1. Fe3B (I-42m), +1.5% biaxial strain in the (001) plane: hybrid DFT (HSE06) net moment 2.0 μB/atom
2. V₂Pt₂Se₇Te (P3m1), ↑↓↑↓ spin stacking of (101̄0) planes: rVV10 net moment 0.0 μB/atom
3. Cr₂CdC (R3m): rMS-RPBEl net moment 0.6 μB/atom
4. Mn2AlZn (P4/mmm): hybrid DFT (HSE06) net moment 2.0 μB/atom
5. ZrTiVS6 (Cm), on the lattice of ZrTiVSe6: DFT-LDA net moment 0.1 μB/atom
6. CrIr (P4/mmm): DFT-LDA net moment 0.0 μB/atom
7. MgRh₆Ni (C2/m): DFT (PBEsol) net moment 0.1 μB/atom
8. Sr2RuZrO6 (P4/mmm): DFT (PBEsol) net moment 0.2 μB/atom
9. NiWO₄ (P2/c), +−+− spin arrangement: HLE16 net moment 0.0 μB/atom
10. Ti2FeCu9 (P4/mmm): DFT (r2SCAN) (remark: doubtful) net moment 0.5 μB/atom
11. UPd2Al3 (P6/mmm): optB88-vdW+SOC (remark: not the ground state) net moment 0.3 μB/atom
12. C6H23N3NiO7Te (P-1): hybrid DFT (HSE06) net moment 0.0 μB/atom
13. ZnCuAl₄O₈ (F4̄3m), pressurized to 8 GPa: DFT-LDA net moment 0.1 μB/atom
14. Mn2Pt3Zn (P-3m1), on the lattice of Mn2Co3Zn: BEEF-vdW net moment 1.3 μB/atom
15. C14H24CoN2O15As4 (C2/c): hybrid DFT (HSE06) (remark: doubtful: the run may have ended in a false, metastable or unconverged electronic or spin state) net moment 0.0 μB/atom
16. Fe₂Pt₂Ni₃ (Cmmm), ε_[100] = -0.5%, uniaxial: DFT (PBEsol) net moment 1.1 μB/atom
17. MgY₂Ni₉ (R3m), (101̄0) in-plane biaxial strain of -0.75%: DFT (PBEsol) net moment 0.1 μB/atom
18. Fe₃Sn (P6₃/mmc), ε_biax = +1% in the (101̄0) plane, all other strains zero: DFT (PBEsol) net moment 1.7 μB/atom; vs expt.: Fe3Sn (P63/mmc): net moment 1.7 μB/atom (at 2 K, by SQUID magnetometry, on a single crystal)
19. ErSb₂O₄Cl (P4/mmm): DFT (PBEsol) net moment 0.4 μB/atom
20. Zr₂FeCo (P4/mmm): DFT-LDA net moment 0.1 μB/atom
21. Mn₃Pt (Pm3̄m): DFT (r2SCAN) (remark: not the ground state) net moment 3.1 μB/atom
22. TiAlO₃ (R3̄): hybrid DFT (HSE06) net moment 0.2 μB/atom
23. HfV₂SnS₈ (P2/m), ferromagnetic: HSE06+D3(BJ) net moment 0.2 μB/atom
24. Ti2Cr2CN3 (Cmm2), +1.5% uniaxial strain along [001], other dimensions held: hybrid DFT (HSE06) net moment 0.0 μB/atom
25. Ti₂Mn₂Ir₂GaSi (C222), 120° spin spiral: DFT (PBEsol) net moment 0.0 μB/atom
26. Sc₂MnPt₉ (P4/mmm): r2SCAN+rVV10 net moment 0.4 μB/atom
27. Co₂Cu₂Ni₃ (R3m), in the Co₂Pd₂Ni₃ lattice: DFT (PBEsol) net moment 0.7 μB/atom
28. FeGa₄ (P4/mmm): MS1 net moment 0.4 μB/atom
29. LaCoO₃ (P4/mbm): r2SCAN+rVV10 (remark: doubtful: the run may have ended in a false, metastable or unconverged electronic or spin state) net moment 0.3 μB/atom; vs expt.: LaCoO3 (phase not stated): saturation moment per atom 0.14 μB (epitaxial film under tensile strain)
30. Ti5Al3 (I4/mcm), on the lattice of Zr5Al3: DFT (r2SCAN) net moment 0.5 μB/atom
31. Sc₂ZrCo₃ (P4/mmm): N12 (remark: doubtful) net moment 0.1 μB/atom
32. PbMn2Cl6 (P-31m), +2% uniaxial strain along [0001]: vdW-DF2 net moment 1.1 μB/atom